First-principles data

Ca2Ga3MnPt4 [P-4m2] by r2SCAN meta-GGA → electronic density of states near the Fermi level (within about 0.4 eV) 0.379 states/eV per atom, spin polarization near EF -3.88 %, largest atomic spin magnetic moment 4.132 Bohr magnetons
La2Mg6Si3 [P31m], neutral Si vacancy (VSi), 66-atom supercell by AM05 → electronic density of states near the Fermi level (within about 0.4 eV) 0.296 states/eV per atom
Fe4Ga2Ni [C2/m] by SOGGA11 → electronic density of states near the Fermi level (within about 0.4 eV) 0.618 states/eV per atom, spin polarization near EF 11.27 %, largest atomic spin magnetic moment 2.111 Bohr magnetons
CdI2-type Te2Ti by HSE06+D3(BJ) → electronic density of states near the Fermi level (within about 0.4 eV) 0.316 states/eV per atom
BiFe2O6Sc [R3], substitutional Co on the Fe site (CoFe) (site 2 of 2), dopant: Co, 12.5% by r2SCAN meta-GGA → electronic density of states near the Fermi level (within about 0.4 eV) 0.044 states/eV per atom, spin polarization near EF -60.88 %, total spin magnetic moment of the cell 35 Bohr magnetons, largest atomic spin magnetic moment 3.883 Bohr magnetons
S3Se5TaW3 [Pm], neutral Se antisite on the S site (SeS) (site 1 of 3), 24-atom supercell by r2SCAN+rVV10 → electronic density of states near the Fermi level (within about 0.4 eV) 0.272 states/eV per atom
TiRh4Al3 [P4/mmm], neutral Al vacancy (site 2 of 3), 32-atom cell by rev-vdW-DF2 → electronic density of states near the Fermi level (within about 0.4 eV) 0.378 states/eV per atom
LaRhSn5 [P4/mmm], neutral Sn vacancy (VSn) (12-fold site), 28-atom supercell by optB88-vdW → electronic density of states near the Fermi level (within about 0.4 eV) 0.486 states/eV per atom
Pd2PtZn3Zr3 [P31m] by HSE12 → electronic density of states near the Fermi level (within about 0.4 eV) 0.481 states/eV per atom
CSb2Sc4 [I4/mmm], substitutional Pb on the Sb site (PbSb), substituted fraction x = 1/10 by r2SCAN meta-GGA → electronic density of states near the Fermi level (within about 0.4 eV) 0.708 states/eV per atom
Au6Ge5In2Sn3Sr4 [Fmm2] by optPBE-vdW → electronic density of states near the Fermi level (within about 0.4 eV) 0.324 states/eV per atom, Sr2InAu3Sn4–Sr2InAu3Ge4 mixing energy (P-4m2 endmembers as reference) 2.679 meV atom⁻¹
GaHf2Mn3 [R-3m] by DFT-LDA → electronic density of states near the Fermi level (within about 0.4 eV) 1.185 states/eV per atom
BiGaSr4 [C2/c], substitutional Ge on the Bi site (GeBi), substituted fraction x = 1/4 by r2SCAN+SOC → electronic density of states near the Fermi level (within about 0.4 eV) 0.651 states/eV per atom
Hf4TaSe10 [P-3m1], Cl substituting for Se (site 1 of 5), 1 in 40 by r2SCAN meta-GGA → electronic density of states near the Fermi level (within about 0.4 eV) 0.247 states/eV per atom
Cu5Zr [P6/mmm], substitutional Hf on the Zr site (HfZr), substituted fraction x = 1/6 by optB88-vdW → electronic density of states near the Fermi level (within about 0.4 eV) 0.693 states/eV per atom
CoPd [P3m1], substitutional Zn on the Co site (ZnCo) (site 1 of 6), dopant: Zn, 16.7% by vdW-DF-C09 → electronic density of states near the Fermi level (within about 0.4 eV) 1.090 states/eV per atom, spin polarization near EF -47.45 %, total spin magnetic moment of the cell 10.01 Bohr magnetons, largest atomic spin magnetic moment 1.807 Bohr magnetons
BaMg4Ge3 [P4/mmm], neutral Ba interstitial, 32-atom cell by revTPSS → electronic density of states near the Fermi level (within about 0.4 eV) 0.208 states/eV per atom
HfNi2Si2 [I4/mmm], substitutional Na on the Hf site (NaHf), substituted fraction x = 1/5 by DFT (PBEsol) → electronic density of states near the Fermi level (within about 0.4 eV) 0.568 states/eV per atom
Se8VW3 [Pmm2] by DFT (PBEsol) → electronic density of states near the Fermi level (within about 0.4 eV) 0.316 states/eV per atom
Ca4Co8Ga11Ge [Imm2] by r2SCAN+rVV10 → electronic density of states near the Fermi level (within about 0.4 eV) 0.609 states/eV per atom
AlRu6Ti5 [Immm], neutral Ti antisite on the Ru site (TiRu) (next to 2 Al and 6 Ti), 24-atom supercell by r2SCAN+SOC → electronic density of states near the Fermi level (within about 0.4 eV) 0.484 states/eV per atom
Nb2AlC MAX phase [P63/mmc], Mg substituting for Al, 25% Mg by WC → electronic density of states near the Fermi level (within about 0.4 eV) 0.441 states/eV per atom
AuMnSe4 [P2/m], substitutional Br on the Se site (BrSe) (next to 2 Au and 1 Mn), dopant: Br, 25% by r2SCAN meta-GGA → electronic density of states near the Fermi level (within about 0.4 eV) 0.426 states/eV per atom, spin polarization near EF 23.55 %, total spin magnetic moment of the cell 2.691 Bohr magnetons, largest atomic spin magnetic moment 3.202 Bohr magnetons
As3La8NP3 [R-3m] by mTASK → electronic density of states near the Fermi level (within about 0.4 eV) 0.475 states/eV per atom
NbNi4Rh [F-43m], neutral Nb vacancy (VNb), 24-atom supercell by mBEEF → electronic density of states near the Fermi level (within about 0.4 eV) 0.991 states/eV per atom, spin polarization near EF -38.94 %, total spin magnetic moment of the cell 8.911 Bohr magnetons, largest atomic spin magnetic moment 0.538 Bohr magnetons
ScFeCo2C [P4/mmm], Ni substituting for Co, 1 in 12 by HISS → electronic density of states near the Fermi level (within about 0.4 eV) 0.145 states/eV per atom, spin polarization near EF -6.18 %, total spin magnetic moment of the cell 29.8 Bohr magnetons, largest atomic spin magnetic moment 2.561 Bohr magnetons
C14 Laves phase BaNa2 [P63/mmc], substitutional Mg on the Na site (MgNa) (site 1 of 2), substituted fraction x = 1/24 by optB88-vdW → electronic density of states near the Fermi level (within about 0.4 eV) 0.785 states/eV per atom
AlAu3Sr2Zn4 [P-4m2], neutral interstitial Au (Au_{i}), 30-atom supercell by r2SCAN+SOC → electronic density of states near the Fermi level (within about 0.4 eV) 0.404 states/eV per atom
B2CaNbO6 [R-3], neutral B vacancy (VB), 40-atom supercell by r2SCAN-L → electronic density of states near the Fermi level (within about 0.4 eV) 0.385 states/eV per atom
Al15GeTi8 [C2] by r2SCAN meta-GGA → electronic density of states near the Fermi level (within about 0.4 eV) 0.438 states/eV per atom
Mo2S6Ta, neutral Mo vacancy (VMo) (site 1 of 2) in a sheet, 27-atom supercell by r2SCAN+SOC → electronic density of states near the Fermi level (within about 0.4 eV) 0.453 states/eV per atom
D03 Fe3Si by BEEF-vdW → electronic density of states near the Fermi level (within about 0.4 eV) 0.835 states/eV per atom, spin polarization near EF -5.60 %, largest atomic spin magnetic moment 2.545 Bohr magnetons; vs lab value: ordered moment = 1.35 μB (DO3 ordered, for Fe, polarized neutron diffraction)